Pt₃Mn₂ThSb₃ in #44 was studied in r²SCAN, where its magnetic moment equals 1.0 μB per atom.

HfInLiS₄ in #91 was studied in r2SCAN+rVV10, where its computed band gap equals 2.0 eV.

Within r2SCAN+D4, NbTeSeI₂ in #2 is found to have a magnetic moment of 0.0 μB per atom.

MoLa₆O₁₂ in #148 was studied in r²SCAN, where its volume equals 16 Å³ per atom.

CdCu₂SiTe₄ in #7 was studied in r²SCAN, where its volume equals 28 Å³ per atom.

W₂La₅O₁₂ in #12 was studied in r2SCAN+U+rVV10, where its shear modulus equals 61 GPa and its Young's modulus equals 161 GPa.

CuRhMg₂Sb₂ (100) in #122 was studied in r2SCAN+rVV10, where its surface energy equals 1.3 J/m².

Within GGA-PBEsol, TlLaO3 in Pnma is found to have a density of 8.67 g/cm³ and an energy above competing phases of 47 meV/atom.

moganite (SiO₂) was studied in r2SCAN+rVV10, where its volume equals 12 Å³ per atom. Measurements on it find a volume of 12.67 Å³/atom (298 K, diffraction).

Within RPBE, the (001) surface of YPd5Hg2 in I4/mmm is found to have an adsorption energy of H by RPBE of -0.04 eV.

Within r²SCAN, Pt₅Ir₃P₃ in #109 is found to have a volume of 15 Å³ per atom.

The (331) surface of Sc2AgZn in Fm-3m was studied in r²SCAN, where its work function equals 3.5 eV.

Within r²SCAN, Al₁₂TaTb₄ in #229 is found to have a density of 5.68 g/cm³, an energy above competing phases of 119 meV/atom and a states at Fermi level of 0.28 per eV per atom.

Within r²SCAN, In₁₅PbSe₈S₁₆ (111̄) in #6 (remark: perhaps lowered by a distortion) is found to have a surface energy of 0.4 J/m².

V₂Ag₃O₈ in #2 was studied in r2SCAN+U, where its density equals 4.93 g/cm³, its energy above competing phases equals 49 meV/atom and its states at Fermi level equals 0.17 per eV per atom.

Within r²SCAN, Ta₂CsSe₄ in #59 is found to have a magnetic moment of 0.0 μB per atom.

NaSbTe₂ (011̄2) in #164 was studied in r2SCAN+rVV10, where its surface energy equals 0.4 J/m².

TbNaS₂ in #227 was studied in r²SCAN, where its formation energy equals -2.1 eV per atom.

Within r²SCAN, ScLaN₂ in #166 is found to have a mean surface energy of the equilibrium shape of 0.60 J/m², a share of the equilibrium shape on its main form of face of 100 %, a flatness of the equilibrium shape of 1, an elongation of the equilibrium shape of 1.02, a sphericity of the equilibrium shape of 0.81 and a formation energy of a 5 nm particle of -1.576 eV per atom.

Within r²SCAN, Hg₂V₉B₁₆ in #187 is found to have a formation energy of -0.7 eV per atom.

Within r2SCAN+rVV10, V₂Se₉ in #15 is found to have a magnetic moment of 0.0 μB per atom.

Cu2HgSnSeS3 in Cm was studied in r2SCAN+rVV10, where its density equals 5.92 g/cm³, its energy above competing phases equals 32 meV/atom, its cohesive energy equals 3.40 eV/atom and its states at Fermi level equals 0.00 per eV per atom.

K₃B₉C₁₉N₄ in #160 was studied in r²SCAN, where its shear modulus equals 66 GPa and its Young's modulus equals 164 GPa.

Ba₅Sb₂O₂ in #38 was studied in r²SCAN, where its shear modulus equals 18 GPa and its Young's modulus equals 46 GPa.

Within r2SCAN+rVV10, In₃TlP₄ in #215 is found to have a volume of 26 Å³ per atom.

Within r2SCAN+rVV10, TaCoNiTe₂ in #62 is found to have a magnetic moment of 0.0 μB per atom.

Ga₈Pt₃Tm₃ in #71 was studied in r²SCAN, where its formation energy equals -0.8 eV per atom.

Within r²SCAN, Ru₂LaSi₂ in #139 is found to have a bulk modulus of 126 GPa.

PbLu5Y6O18 in Pm was studied in r²SCAN, where its shear modulus equals 59 GPa and its Young's modulus equals 155 GPa.

Within HSE06, Sn₃Mg₂O₈ in #186 is found to have a computed least direct gap of 3.96 eV and a computed band gap with spin-orbit coupling of 3.96 eV.

Within r²SCAN, Bi₇PdZr₃ in #62 is found to have a volume of 26 Å³ per atom.

Ga₂Sr₃O₅Cl₂ in #139 was studied in HSE06, where its formation energy equals -2.5 eV per atom.